First-principles data

We ran r2SCAN+rVV10 on PtNi2Si4 in R-3m (at 6 GPa) and found that its volume is 13 Å^3/atom.
When Mg2SiGeO6 in C2/m is calculated with GGA-PBEsol, the volume is 9 Å^3/atom.
In experiments on unstrained BP (F-43m), the volume is 11.68 Å³/atom (diffraction). When zinc-blende boron phosphide (+1% [110] uniaxial strain) is calculated with LDA, the volume is 12 Å^3/atom.
As measured, unstrained CuInO2 (R-3m) has a volume of 13.60 Å³/atom (diffraction). We ran r²SCAN on 3R-copper indium oxide (+1% [0001] uniaxial strain) and found that its volume is 14 Å^3/atom.
We ran GGA-PBEsol on Sr4BaZn in P4/mmm and found that its volume is 44 Å^3/atom.
We ran r2SCAN+D3(BJ) on NaLiH4O2BrI in Pm and found that its volume is 15 Å^3/atom.
We ran r²SCAN on Na2ZnSiS2Se2 in Fmm2 (+1.2% biaxial strain parallel to (010)) and found that its volume is 25 Å^3/atom.
When ordered Ba0.5Sr0.25Ca0.25Se in P2/m is calculated with SevenNet-l3i5 (machine-learned potential), the volume is 33 Å^3/atom.
We ran PET-OMAD-S (machine-learned potential) on MgTaIr2 in Fm-3m and found that its volume is 15 Å^3/atom.
We ran PET-OMat-S (machine-learned potential) on SrGa2S2Se2 in Cccm and found that its volume is 26 Å^3/atom.
When BiSb3S6 in Pm is calculated with rVV10, the volume is 26 Å^3/atom.
We ran GGA-PBEsol on ScZrNi4Al2 in P-6m2 and found that its volume is 14 Å^3/atom.
When LiTiPtIn in F-43m is calculated with GGA-PBEsol, the volume is 16 Å^3/atom.
When Sn2GePb5 in Pm is calculated with r²SCAN, the volume is 38 Å^3/atom.
In the lab, unstrained CdCN2 (R-3m) shows a volume of 13.10 Å³/atom (diffraction). We ran r²SCAN on CdCN2 in R-3m (+3% biaxial strain in the (11-20) plane) and found that its volume is 14 Å^3/atom.
When VMoF6 in R-3 is calculated with LDA+U (remark: doubtful: it relaxed to a cell whose proportions differ from the given one's by over 8%), the volume is 12 Å^3/atom.
When Ge3C in R-3m is calculated with r²SCAN, the volume is 18 Å^3/atom.
Measurements on LiO (P63/mmc) find a volume of 8.47 Å³/atom (diffraction). When LiO in P42/mnm is calculated with r²SCAN, the volume is 10 Å^3/atom.
When RhPdCuAl in F-43m (at 12 GPa) is calculated with optB88-vdW, the volume is 13 Å^3/atom.
We ran r2SCAN+SOC on Ca2AuGa3 in Cm and found that its volume is 21 Å^3/atom.
When Mg2Y3Sc in P4/mmm is calculated with MS-PBEl, the volume is 29 Å^3/atom.
We ran GGA-PBEsol on LuScB2O6 in R-3 (-1% [0001] uniaxial strain) and found that its volume is 10 Å^3/atom.
When PS2 in C2 is calculated with rVV10, the volume is 23 Å^3/atom.
We ran HSE06+D3 on Mg2Al2S3Te2 in P-3m1 (at 4.5 GPa) and found that its volume is 22 Å^3/atom.